{"compound": "tetragonal LaAu₂Zn₂ intermetallic", "space_group": "I4/mmm", "system": "under uniaxial strain of +0.5% in the [001] direction", "method": "WC", "cell volume per atom [A^3/atom]": 20.5}
{"compound": "monoclinic KHClI", "space_group": "Pm", "system": "8 GPa", "method": "r2SCAN", "total (electronic + ionic) dielectric constant": 8.7}
{"compound": "orthorhombic lithium iron fluoride LiFeF₄", "space_group": "Cmmm", "method": "PBEsol", "K_0 [GPa]": 58}
{"compound": "rhombohedral barium copper phosphide BaCu₄P₂", "space_group": "R3̄m", "method": "TM", "enthalpy of formation [eV/atom]": -0.41}
{"compound": "NbRuAs", "space_group": "F-43m", "method": "HSE06", "computed VBM–CBM gap [eV]": 1.06}
{"compound": "monoclinic PbSiC", "space_group": "Cm", "method": "HISS+SOC", "DOS near E_F (about ±0.2 eV) [states/eV per atom]": 0.248}
{"compound": "orthorhombic perovskite ScLaO₃", "method": "r2SCAN", "cell volume per atom [A^3/atom]": 13.3, "experiment": "volume = 13.31 Å³/atom (diffraction)"}
{"compound": "trigonal rubidium silver selenide RbAg₃Se₂", "space_group": "P3̄m1", "method": "r2SCAN", "density [g/cm^3]": 5.001, "average nearest-neighbor distance [angstrom]": 2.696, "lattice parameter a [angstrom]": 5.849, "cell parameter along the c axis [angstrom]": 6.355, "average Rb-site bond length (6 nearest neighbors) [angstrom]": 3.625}